Within r2SCAN, the (101) face of Al3Co2Fe (P4/mmm) (slab thickness = 8.0 Å) (remark: doubtful) is found to have a mean distance to the nearest neighbour of 2.430 Å, a distance between the film's outermost nuclei of 7.245 Å and a shortest distance between two atoms of 2.391 Å.
Within r2SCAN, monoclinic AlNbO4 (C2/m) is found to have a volume of 11.7 Å³ per atom.
C11b Cr2Al (I4/mmm) was studied in LDA, where its density of states within about 0.4 eV of the Fermi level equals 0.799 states/eV per atom.
Measurements on YNbO4 (monoclinic fergusonite, C2/c) find a band gap of 4.55 eV (powder, UV-vis diffuse reflectance). tetragonal YNbO4 (I41/a) was studied in HSE06, where its computed widest gap near the Fermi level equals 5.576 eV and its computed gap between filled and empty levels equals 5.576 eV.
The (001) face of Co2Fe3Ni7 (C2) (slab thickness = 12.1 Å) was studied in BEEF-vdW, where its density of states within about 0.2 eV of the Fermi level equals 0.855 states/eV per atom and its largest spin moment on one atom equals 2.856 μB.
The (110) face of As2K (C2/m) (slab thickness = 13.7 Å) was studied in HSE06, where its surface energy equals 0.47 J/m².
Lu4O4Te3 (C2/m) was studied in HSE06 (remark: doubtful: the k-mesh, or the interpolation on it, may be too coarse), where its median energy of the optical transitions equals 2.183 eV.
The (010) surface of PbSnSTe (Cm) (8.6 Å film) was studied in HSE06, where its surface energy equals 0.17 J/m².
Within r2SCAN, the (110) surface of Nb4RhPt3 (P4/mmm) (5.9 Å film) is found to have a density of states within about 0.2 eV of the Fermi level of 0.769 states/eV per atom.
Within OFR2, the (0001) face of Cu3Ga3Pd (P6_3/m) (slab thickness = 10.4 Å) (remark: doubtful: it includes the strain energy of another functional's geometry) is found to have a surface energy of 1.11 J/m².
Within HSE06, the (010) face of Ag6Au2Sb (Immm) (slab thickness = 8.7 Å) is found to have a work function of 4.09 eV.
The (110) face of AuInScZn (F-43m) (slab thickness = 11.7 Å) was studied in WC, where its density of states within about 0.2 eV of the Fermi level equals 0.445 states/eV per atom.
Niobium incorporated on the zirconium sublattice (site 1 of 2) in ordered Hf0.5Zr0.5SeTe (P3m1) (1-in-6 replacement) was studied in r2SCAN+D3(BJ)-ATM+SOC, where its density of states within about 0.4 eV of the Fermi level equals 0.311 states/eV per atom.
Within PBEsol, BiGaZr6 (Pm-3) is found to have a density of states within about 0.4 eV of the Fermi level of 1.213 states/eV per atom.
Within PET-OMat-S (machine-learned potential), a neutral vacancy on the gallium sublattice (site 2 of 6) in Ga6PSb5 (Pm) (24-atom supercell, referenced to the pure elements) is found to have a formation energy of 2.24 eV.
A neutral vacancy on the palladium sublattice (next to 2 Ca and 10 Pd) in CaPd7 (Fm-3m) (32-atom host supercell) was studied in optB86b-vdW, where its density of states within about 0.4 eV of the Fermi level equals 1.157 states/eV per atom.